C5H6N2O5 (P-1)
functional: rVV10
unit-cell parameter a: 5.833 Å
unit-cell edge length b: 6.668 Å
unit-cell edge length c: 9.470 Å
crystal density: 1.762 g/cm^3
average nearest-neighbor distance: 1.124 Å
shortest bond length from N to its first coordination sphere: 1.043 Å
lab value: a = 5.899, b = 6.929, c = 9.592 Å (single crystal, 298 K, single-crystal X-ray diffraction, on the paper's own axes)

Co-Pd-Zn compound CoPd4Zn (P4/mmm), under 12 GPa pressure
functional: GGA-PBEsol
unit-cell parameter a: 2.704 Å
unit-cell edge length c: 10.61 Å
crystal density: 11.77 g/cm^3
average nearest-neighbor distance: 2.543 Å
shortest bond length from Co to its first coordination sphere: 2.531 Å
maximum distance from Co to its first-shell neighbors: 2.704 Å

tetragonal YC2 (I4/mmm)
functional: r²SCAN
unit-cell parameter a: 3.676 Å
unit-cell edge length c: 6.185 Å
crystal density: 4.488 g/cm^3
average nearest-neighbor distance: 1.677 Å
shortest bond length from Y to its first coordination sphere: 2.446 Å
maximum distance from Y to its first-shell neighbors: 2.678 Å
lab value: a = 3.664, c = 6.169 Å (CaC2 type, 297 K, neutron diffraction), density 4.53 g/cm³ (tetragonal, theoretical)

C14H4Br10 (P-1)
functional: HSE06+D3
unit-cell parameter a: 8.099 Å
unit-cell edge length b: 8.130 Å
unit-cell edge length c: 9.284 Å
crystal density: 3.086 g/cm^3
average nearest-neighbor distance: 1.501 Å
shortest bond length from H to its first coordination sphere: 1.090 Å
lab value: a = 7.864, b = 7.97, c = 9.116 Å (273 K, X-ray diffraction, on the paper's own axes)

CaCoS2O8 (C2/m)
functional: HSE
unit-cell parameter a: 8.086 Å
unit-cell edge length b: 5.228 Å
unit-cell edge length c: 7.120 Å
crystal density: 3.216 g/cm^3
average nearest-neighbor distance: 1.582 Å
β angle of the conventional unit cell: 92.44 °

V-Au compound V8Au (I4/mmm)
functional: r²SCAN
unit-cell parameter a: 8.928 Å
unit-cell edge length c: 3.091 Å
crystal density: 8.147 g/cm^3
average nearest-neighbor distance: 2.543 Å
shortest bond length from Au to its first coordination sphere: 2.690 Å
maximum distance from Au to its first-shell neighbors: 3.091 Å

CdN3 (cadmium nitride) (P21/c), under 4 GPa pressure
functional: HSE06+D3
unit-cell parameter a: 3.337 Å
unit-cell edge length b: 11.52 Å
unit-cell edge length c: 6.098 Å
crystal density: 4.651 g/cm^3
average nearest-neighbor distance: 1.448 Å
shortest bond length from Cd to its first coordination sphere: 2.306 Å

In6GaP7 (indium gallium phosphide) (R3)
functional: r²SCAN
unit-cell parameter a: 10.92 Å
unit-cell edge length c: 10.11 Å
crystal density: 4.655 g/cm^3
average nearest-neighbor distance: 2.487 Å

Ge2Bi2S2Te3 (R3m), +0.8% biaxial strain in the (0001) plane
functional: r²SCAN+rVV10
unit-cell parameter a: 4.163 Å
unit-cell edge length c: 51.31 Å
crystal density: 6.534 g/cm^3
average nearest-neighbor distance: 2.836 Å
shortest bond length from S to its first coordination sphere: 2.580 Å
maximum distance from S to its first-shell neighbors: 2.730 Å

InGa7Te3Se5 (P3m1), -1.5% biaxial strain in the (0001) plane
functional: HSE06+D3
unit-cell parameter a: 3.849 Å
unit-cell edge length c: 33.85 Å
crystal density: 5.279 g/cm^3
average nearest-neighbor distance: 2.510 Å
shortest bond length from Se to its first coordination sphere: 2.484 Å
maximum distance from Se to its first-shell neighbors: 2.489 Å

Zr2WRu3Si3 (Amm2), -3% biaxial strain in the (001) plane
functional: r²SCAN
unit-cell parameter a: 3.621 Å
unit-cell edge length b: 10.64 Å
unit-cell edge length c: 6.852 Å
crystal density: 9.476 g/cm^3
average nearest-neighbor distance: 2.498 Å
shortest bond length from Si to its first coordination sphere: 2.347 Å

V-Pd compound V2Pd3 (I4/mmm), uniaxial [110] strain of -1.5%
functional: r²SCAN
unit-cell parameter a: 2.694 Å
unit-cell edge length c: 19.43 Å
crystal density: 9.922 g/cm^3
average nearest-neighbor distance: 2.648 Å
shortest bond length from Pd to its first coordination sphere: 2.636 Å
maximum distance from Pd to its first-shell neighbors: 2.885 Å

Hf5AlC2 (hafnium aluminum carbide) (P-6m2)
functional: r²SCAN
unit-cell parameter a: 3.248 Å
unit-cell edge length c: 15.00 Å
crystal density: 11.44 g/cm^3
average nearest-neighbor distance: 2.468 Å

Ag-In compound Ag3In (I4/mmm), uniaxial [001] strain of +1.6%
functional: r²SCAN
unit-cell parameter a: 4.181 Å
unit-cell edge length c: 8.422 Å
crystal density: 9.887 g/cm^3
average nearest-neighbor distance: 2.957 Å
shortest bond length from In to its first coordination sphere: 2.957 Å
maximum distance from In to its first-shell neighbors: 2.967 Å

ordered Cd0.5Zn0.5Se0.25Te0.75 (Fmm2), ordered C2 structure
functional: HSE
unit-cell parameter a: 8.827 Å
unit-cell edge length b: 8.777 Å
unit-cell edge length c: 12.57 Å
crystal density: 5.576 g/cm^3
average nearest-neighbor distance: 2.613 Å

krypton (Im-3m)
functional: HSE06+D3
unit-cell parameter a: 4.864 Å
crystal density: 2.418 g/cm^3
average nearest-neighbor distance: 4.213 Å
lab value: Kr (solid, Fm-3m): density 2823 kg/m³ (solid at melting point)

C2H7N3O2 (P-1), under 4 GPa pressure
functional: HSE06+D3
unit-cell parameter a: 4.036 Å
unit-cell edge length b: 6.138 Å
unit-cell edge length c: 8.177 Å
crystal density: 1.813 g/cm^3
average nearest-neighbor distance: 1.122 Å
shortest bond length from N to its first coordination sphere: 1.027 Å
lab value: C2H7N3O2 (P-1): a = 4.345, b = 6.295, c = 8.543 Å (single crystal, 293 K, single-crystal X-ray diffraction, on the paper's own axes)

Fe-Co-Pd-Ni compound Fe4Co2PdNi (P4mm), under 2 GPa pressure
functional: GGA-PBEsol
unit-cell parameter a: 2.662 Å
unit-cell edge length c: 12.89 Å
crystal density: 9.207 g/cm^3
average nearest-neighbor distance: 2.447 Å
shortest bond length from Fe to its first coordination sphere: 2.379 Å
maximum distance from Fe to its first-shell neighbors: 3.008 Å

HfZrTa2NbC5 (Imm2), -1.5% equibiaxial strain in (001)
functional: r²SCAN
unit-cell parameter a: 3.166 Å
unit-cell edge length b: 4.474 Å
unit-cell edge length c: 16.23 Å
crystal density: 11.33 g/cm^3
average nearest-neighbor distance: 2.233 Å
shortest bond length from Ta to its first coordination sphere: 2.226 Å

HfZr2SiC4 (P3m1), under 2.5 GPa pressure
functional: HSE
unit-cell parameter a: 3.434 Å
unit-cell edge length c: 11.34 Å
crystal density: 6.263 g/cm^3
average nearest-neighbor distance: 2.060 Å
shortest bond length from Hf to its first coordination sphere: 2.119 Å
maximum distance from Hf to its first-shell neighbors: 2.188 Å

HfZrTiTe6 (Cm), -1% uniaxial strain along [010]
functional: r²SCAN+D3(BJ)
unit-cell parameter a: 15.09 Å
unit-cell edge length b: 3.868 Å
unit-cell edge length c: 9.520 Å
crystal density: 6.800 g/cm^3
average nearest-neighbor distance: 2.826 Å
shortest bond length from Zr to its first coordination sphere: 2.870 Å

Zr2TiWN4 (zirconium titanium tungsten nitride) (C2/m)
functional: r²SCAN
unit-cell parameter a: 10.21 Å
unit-cell edge length b: 3.135 Å
unit-cell edge length c: 5.559 Å
crystal density: 8.957 g/cm^3
average nearest-neighbor distance: 2.165 Å
β angle of the conventional unit cell: 101.5 °

Ta-Mo-Co-Cu compound TaMoCo3Cu (R3m)
functional: r²SCAN
unit-cell parameter a: 4.718 Å
unit-cell edge length c: 11.97 Å
crystal density: 11.17 g/cm^3
average nearest-neighbor distance: 2.505 Å

oxygen (P42/mnm)
functional: r²SCAN+D3(BJ)
remark: doubtful
unit-cell parameter a: 4.441 Å
average nearest-neighbor distance: 1.222 Å

ZrNbO4 (zirconium niobium oxide) (R-3m)
functional: r²SCAN
unit-cell parameter a: 3.565 Å
unit-cell edge length c: 17.39 Å
crystal density: 6.456 g/cm^3
average nearest-neighbor distance: 2.161 Å
shortest bond length from O to its first coordination sphere: 2.147 Å
maximum distance from O to its first-shell neighbors: 2.530 Å

Zn4SSe3 (Amm2), -1% uniaxial strain along [010]
functional: r²SCAN
unit-cell parameter a: 3.957 Å
unit-cell edge length b: 7.835 Å
unit-cell edge length c: 11.25 Å
crystal density: 5.049 g/cm^3
average nearest-neighbor distance: 2.389 Å
shortest bond length from S to its first coordination sphere: 2.347 Å

Re2MoTe6 (rhenium molybdenum telluride) (C2/m)
functional: r²SCAN+rVV10
unit-cell parameter a: 17.48 Å
unit-cell edge length b: 3.462 Å
unit-cell edge length c: 8.175 Å
crystal density: 9.049 g/cm^3
average nearest-neighbor distance: 2.658 Å
β angle of the conventional unit cell: 113.8 °

NbNO2F6 (C2/m), under 0.5 GPa pressure
functional: r²SCAN+D3(BJ)
remark: doubtful
unit-cell parameter a: 8.788 Å
unit-cell edge length b: 5.929 Å
unit-cell edge length c: 4.941 Å
average nearest-neighbor distance: 1.672 Å
maximum distance from F to its first-shell neighbors: 1.910 Å
relative volume change: -2.493 %

Y2Co4Si3P (P4mm), uniaxial [110] strain of +2%
functional: r²SCAN
unit-cell parameter a: 3.905 Å
unit-cell edge length c: 9.443 Å
crystal density: 6.099 g/cm^3
average nearest-neighbor distance: 2.395 Å
shortest bond length from P to its first coordination sphere: 2.226 Å
maximum distance from P to its first-shell neighbors: 2.457 Å

Sr2TeSeV4O16 (C2/m), uniaxial [100] strain of +1.5%
functional: r²SCAN
unit-cell parameter a: 17.07 Å
unit-cell edge length b: 5.699 Å
unit-cell edge length c: 8.661 Å
crystal density: 3.807 g/cm^3
average nearest-neighbor distance: 1.805 Å
shortest bond length from O to its first coordination sphere: 1.646 Å

Ni2Mo3O8 (P63mc), +1% biaxial strain in the (0001) plane
functional: r²SCAN
remark: doubtful: this method may have relaxed the cell to another structure than the given one
unit-cell parameter a: 5.812 Å
unit-cell edge length c: 10.02 Å
crystal density: 6.044 g/cm^3
average nearest-neighbor distance: 1.963 Å
shortest bond length from O to its first coordination sphere: 1.863 Å
maximum distance from O to its first-shell neighbors: 2.157 Å
lab value: unstrained Ni2Mo3O8 (P63mc): a = 5.757, c = 9.88 Å (300 K, powder diffraction)

LiYO2 (P4/nmm)
functional: GGA-PBEsol
unit-cell parameter a: 3.313 Å
unit-cell edge length c: 8.885 Å
crystal density: 4.355 g/cm^3
average nearest-neighbor distance: 2.060 Å
lab value: LiYO2 (phase not stated): density 4.12 g/cm³